Crystal, Space group, System, Method, Remark, Result, expt.
Mg3 Si2(201) surface, "P4/mbm, No. 127", -, r²SCAN, "on (201), next to Mg and Si", energy of H2's fragments side by side in r2SCAN -0.39 eV, -
NdCoSi, P213, -, r2SCAN+rVV10, -, density 6.81 g/cm³; energy above competing phases 91 meV/atom; states at Fermi level 0.36 per eV per atom, -
Mg1 O2 Zn1, "Fd-3m, No. 227", -, HSE06, -, theoretical band gap 4.57 eV, Mg0.5Zn0.5O (alloy): band gap = 4.5 eV (film)
Ga1 Pb1 Pt4 Y2(0001) surface, "P-3m1, No. 164", -, PBEsol, -, surface energy 1.22 J/m2, -
tungsten triboride (WB3), "P63/mmc, No. 194", -, r²SCAN, -, energy of formation -0.30 eV/atom, -
Co3Cu2Si, P21/m, (001) surface, r²SCAN, "on (001), next to Cu", barrier to splitting gaseous H2O in r2SCAN 0.73 eV; barrier to splitting adsorbed H2O in r2SCAN 1.13 eV; transition-state energy for splitting H2O in r2SCAN 0.73 eV; energy of H2O's fragments side by side in r2SCAN -0.66 eV, -
B1 Mg1 Pt3 Zn1, "P213, No. 198", -, r²SCAN, -, density 13.87 g/cm³; energy above competing phases 67 meV/atom; cohesive energy 4.97 eV/atom; states at Fermi level 0.20 per eV per atom, -
As2 Ga1 In1 Te2 Zn2, "Pm, No. 6", -, r2SCAN+rVV10, -, binding energy of a hydrogen-like donor 6.0 meV; orbital radius of a hydrogen-like donor 95.9 Å; static permittivity that screens a point charge 12.6, -
Be27 Po1 S26, "R3m, No. 160", -, G0W0 with spin-orbit coupling, -, theoretical band gap 2.15 eV, -
B1 Be2 N4 P1, "Pc, No. 7", -, r²SCAN, -, volume 7.2 Å³/atom, -
Cd1 Ga2 P4 Si1, "Pmn21, No. 31", -, HSE06, -, theoretical least direct gap 2.17 eV; theoretical band gap with spin-orbit coupling 2.16 eV, -
BaCaSb, I4/mmm, -, r2SCAN+rVV10, -, density 4.44 g/cm³; cohesive energy 3.56 eV/atom; states at Fermi level 0.206 per eV per atom, -
rhenium dinitride (ReN2), "P21/c, No. 14", -, r²SCAN, -, volume 10.1 Å³/atom, -
Hf1 Mo1 O5(100) surface, "C2/c, No. 15", -, r²SCAN, -, ionization energy 7.52 eV, -
Ca2 Ge3 O8, "C2/m, No. 12", ion: Mn2+, "a hybrid's calculation of manganese's light (HSE06 ΔSCF on r2SCAN+U's structure, scaled to measurement)", -, energy of Mn²⁺'s emission 2.09 eV, -
Al1 Ba1 Hf1 La1 O6, "F-43m, No. 216", -, HSEsol, -, theoretical band gap 5.10 eV, -
LiFe3Rh4, Im-3m, (321) surface, r²SCAN, -, surface energy 2.32 J/m2, -
C4 Ti2 V3, "C2/m, No. 12", -, r²SCAN, -, shear modulus 159 GPa; Young's modulus 389 GPa, -
molybdenum trioxide (MoO3), "I23, No. 197", -, HSE06, -, net moment 0.00 μB/atom, -
Al2 Fe2 Ir1(110) surface, "I4/mmm, No. 139", -, r²SCAN, -, surface energy 2.03 J/m2, -
La2 O7 Ta1 Y1, "Cmcm, No. 63", -, PBEsol, -, net moment 0.00 μB/atom, -
Bi1 Li1 Sr4 Te3, "Pbcm, No. 57", -, r2SCAN+rVV10, -, net moment 0.00 μB/atom, -
α-copper indium diselenide(110) surface, -, -, r2SCAN+rVV10, -, surface energy 0.54 J/m2, -
double perovskite strontium iron tungstate(10-1) surface, -, -, r²SCAN, -, surface energy 1.07 J/m2, -
LiYO2, P63/mmc, -, HSE06, -, volume 14.9 Å³/atom, LiYO2 (P21/c): volume = 12.87 Å³/atom (diffraction)
La1 S6 Sb3, "P21/c, No. 14", -, "derived from HSE06, and from the study of doping limits (r2SCAN, against HSE06's band edges)", -, span between the two doping limits 0.76 eV, -
Ni1 Ru1 W2(111) surface, "P4/mmm, No. 123", without spin polarization, r²SCAN, -, surface energy 2.94 J/m2, -
Mo1 O6 Tc1(100) surface, "Fm-3m, No. 225", -, r²SCAN, -, adsorption energy of H by r2SCAN -0.80 eV, -
Ti2B3, Cmcm, -, r²SCAN, -, net moment 0.00 μB/atom, -
Bi2 O12 W3(10-11) surface, "P63, No. 173", -, r2SCAN+U+rVV10, perhaps lowered by a distortion, surface energy 0.66 J/m2, -
Al1 In1 Mg1 S4, "P4122, No. 91", -, r2SCAN+rVV10, -, energy of formation -1.23 eV/atom, -
Be5 Sb2 Te4(102) surface, "I-4m2, No. 119", -, r2SCAN+rVV10, may be polar, surface energy 0.70 J/m2, -